Simulation summary

| crystal | space group | case | functional | remark | longitudinal sound velocity v_l (polycrystalline) [km s⁻¹] | transverse acoustic velocity v_T in polycrystalline form [km s⁻¹] | elastic Debye temperature θ_D [K] | expt. |
|---|---|---|---|---|---|---|---|---|
| antifluorite Mg2Ge | Fm-3m | - | LDA | - | 6.063 | 3.793 | 451.6 | Debye temperature 492 K (from elastic constants measured by sound velocities at 80-300 K) |
| δ-ZrH2 | Fm-3m | - | MACE-MPA-0 (machine-learned potential) | doubtful: the cell is unstable against strain in DFT | 6.170 | 2.711 | 433.2 | - |
| rock-salt PbTe | Fm-3m | - | PBE | - | 3.006 | 1.757 | 177.0 | longitudinal speed of sound 2910 m/s (300 K, ultrasonic pulse-echo), transverse speed of sound 1600 m/s (NaCl type), Debye temperature 127 K (NaCl type, 298 K, diffraction, X-ray Debye-Waller factors) |
| LaAg | #221 | - | CHGNet 0.3.0 (machine-learned potential) | - | 2.805 | 0.905 | 100.7 | Debye temperature 125 K (cubic, calorimetric) |
| rock-salt CuO | - | - | PET-OMat-S (machine-learned potential) | - | 5.136 | 1.208 | 193.7 | CuO (C2/c): Debye temperature 390 K (calorimetric, low-temperature heat capacity) |
| NaBiNb2O6 | #225 | - | SevenNet-l3i5 (machine-learned potential) | - | 6.116 | 2.902 | 409.9 | - |
| ZnWO4 | #216 | cell parameters taken from ZnTeO4 | MACE-MPA-0+D3(BJ) (machine-learned potential) | - | 4.612 | 1.784 | 199.0 | - |
| Ba | Im-3m | - | PET-MAD-S 1.6 (machine-learned potential) | - | 2.194 | 1.343 | 111.0 | longitudinal speed of sound 2.08 km/s (295 K), transverse speed of sound 1.28 km/s, Debye temperature 110 K (compiled low-temperature limit) |
| wurtzite Si0.5Ge0.5 | #186 | - | PBE | - | 6.236 | 3.823 | 448.9 | - |
| IrInAs | F-43m | - | PET-MAD-S 1.6 (machine-learned potential) | - | 3.708 | 1.196 | 150.2 | - |
| rock-salt InN | Fm-3m | - | CHGNet 0.3.0 (machine-learned potential) | - | 4.231 | 2.063 | 291.9 | InN (wurtzite, P63mc): Debye temperature 660 K (calorimetric, calorimetry) |
| RbKPtI6 | #216 | - | MACE-MPA-0 (machine-learned potential) | - | 1.792 | 0.961 | 91.80 | - |
| ordered InP0.5As0.5 | #46 | - | GFN1-xTB (tight binding) | - | 4.054 | 1.880 | 209.5 | - |
| LaPtBi | F-43m | on the lattice of LuPtBi | PET-OMat-S (machine-learned potential) | - | 4.178 | 2.031 | 233.4 | - |
| LaPb3 | #221 | - | CHGNet 0.3.0 (machine-learned potential) | - | 2.407 | 1.032 | 110.6 | - |
| ordered Sn0.125Ge0.875 | #215 | cell parameters taken from SnSi7 | MACE-MPA-0 (machine-learned potential) | - | 5.202 | 2.500 | 297.6 | - |
| zinc-blende AlP | #216 | - | PBEsol | - | 7.932 | 4.412 | 534.7 | Debye temperature 687 K (300 K) |
| Mo4AlSe8 | #216 | - | MACE-MPA-0 (machine-learned potential) | - | 4.529 | 2.387 | 288.8 | - |
| MnFeCo6 | Fm-3m | - | SevenNet-l3i5 (machine-learned potential) | - | 5.209 | 2.879 | 429.7 | - |
| TiGa3N4 | Pm-3m | - | SevenNet-0 (machine-learned potential) | - | 7.404 | 4.074 | 631.8 | - |
| Cs4SeS4 | P-43m | - | PET-MAD-S 1.6 (machine-learned potential) | - | 2.646 | 1.452 | 143.6 | - |
| half-Heusler YPdBi | #216 | - | r²SCAN | - | 3.967 | 2.152 | 244.6 | - |
| spinel CdIn2Se4 | - | - | PBE | - | 3.601 | 1.702 | 188.4 | - |
| rock-salt SnTe | - | - | PBEsol | - | 3.673 | 2.169 | 227.5 | longitudinal speed of sound 3250 m/s, or 3.25 km/s (ultrasonic pulse echo), transverse speed of sound 1750 m/s (ultrasonic pulse echo), Debye temperature 132 K (cubic) |
| PtMn3 | Pm-3m | - | MACE-MPA-0 (machine-learned potential) | not the ground state | 4.647 | 2.686 | 373.1 | - |
| cubic VN | - | - | GFN1-xTB (tight binding) | - | 5.836 | 2.682 | 443.9 | Debye temperature 420 K (B1, calorimetric, computed per mole of metal atoms only, low-temperature specific heat) |
| RuGe | #221 | - | r²SCAN | - | 5.623 | 2.638 | 369.5 | - |
| Cd4SnSiO8 | #216 | - | SevenNet-l3i5 (machine-learned potential) | - | 5.228 | 2.252 | 318.8 | - |
| TiLi2Al | Fm-3m | - | PET-OMat-S (machine-learned potential) | - | 6.504 | 3.977 | 531.6 | - |
| frankdicksonite (BaF2) | - | - | MACE-MPA-0 (machine-learned potential) | - | 4.297 | 2.201 | 266.7 | longitudinal speed of sound 4.342 km/s (fluorite, 298 K, Hill average, pulse superposition), transverse speed of sound 2.28 km/s (fluorite, polycrystal), Debye temperature 294 K (CaF2 type, 298 K, diffraction, X-ray Debye-Waller factors) |
| rock-salt TaC | - | at 3 GPa | PET-OMAD-S (machine-learned potential) | - | 6.002 | 3.285 | 492.8 | TaC (NaCl type, Fm-3m) at ambient pressure: Debye temperature 616 K (calorimetric) |
| cubic SrSnO3 | Pm-3m | - | SevenNet-0 (machine-learned potential) | - | 6.318 | 3.605 | 495.9 | - |